PBEsol gives TiRu3O8 (P2/m) an atomic volume of 10 Å³ per atom. PBEsol gives NiAg₃ (No. 123) (-1.5% uniaxial strain along [110]) (remark: doubtful) a mean density of states in a window of roughly ±0.2 eV centred on E_F of 0.562 states/eV per atom. PBE predicts that HfCo3C4 (P63/m) has a magnetization M of 0.0 μ_B/atom. PBE gives VCoAg (No. 44) (+3% biaxial strain in the (001) plane) (remark: doubtful) a longest Co–neighbour distance in the first coordination sphere of 2.433 Å and an out-of-plane strain ε_⊥ for the (001) orientation of -3.486 %. r2SCAN predicts that HfZrO₄ (No. 115) (+3% uniaxial strain along [001], other dimensions held) has a calculated band-gap energy of 4.9 eV. HSE06 predicts that HfSiO4 (P2) has a calculated band-gap energy of 6.4 eV. In experiments on HfSiO4 (amorphous), the band gap is 6.0 eV. PET-MAD-S 1.6 (machine-learned potential) predicts that cubic InAs (No. 216) has a bulk modulus of 55 GPa. In the lab, it shows a bulk modulus of 57.94 GPa. r2SCAN predicts that wurtzite BP (at 10 GPa) has a lowest zone-center optical phonon frequency (negative if imaginary) of 221.2 cm^-1 and an average high-frequency dielectric constant of 8.672. In experiments on BP (zinc-blende, F-43m) at ambient pressure, the electronic permittivity is 8.2. PBE predicts that Rb₃BrI₂ (No. 164) (on the lattice of K3BrI2) has a ⟨d_NN⟩ of 3.477 Å and a Rb-site bond length averaged over the 6 nearest neighbours of 3.505 Å. rev-vdW-DF2 predicts that MgSnZn₂O₄ (No. 8) has a shortest bond length from Sn to its first coordination sphere of 2.139 Å and a longest Sn–neighbour distance in the first coordination sphere of 2.295 Å. LDA predicts that GaAlN₂ (No. 166) (-1% biaxial strain in the (0001) plane) has a ΔE vs. the undeformed cell of 4.260 meV/atom and an average in-plane stress (σ_xx + σ_yy)/2 (tensile > 0) of -7.262 GPa. PET-MAD-S 1.6 (machine-learned potential) gives SiC (No. 25) (remark: without LO-TO splitting) a top zone-centre optical mode of 947 cm^-1. Measurements on SiC (3C (zinc blende), F-43m) find a highest zone-centre phonon of 797.5 cm⁻¹ (292 K, FTIR reflectance). PBE predicts that beta-AgI (P63mc) has a calculated band-gap energy of 1.4 eV. As measured, it has a band gap of 2.8 eV (wurtzite, 300 K). PBE predicts that Ti₄Ge₃C (No. 6) (remark: doubtful: the result may have an error that comes from the set-up or the analysis) has an average Ti-site bond length (first coordination sphere) of 2.412 Å. PET-OMat-S (machine-learned potential) predicts that Zn₂CdHgTe₄ (No. 8) (remark: without LO-TO splitting) has a top zone-centre optical mode of 166 cm^-1. PBE gives Pb2ZrSnO6 (Fm-3m) (remark: doubtful) a reciprocal of the direction-averaged inverse hole effective mass of 0.783 m₀.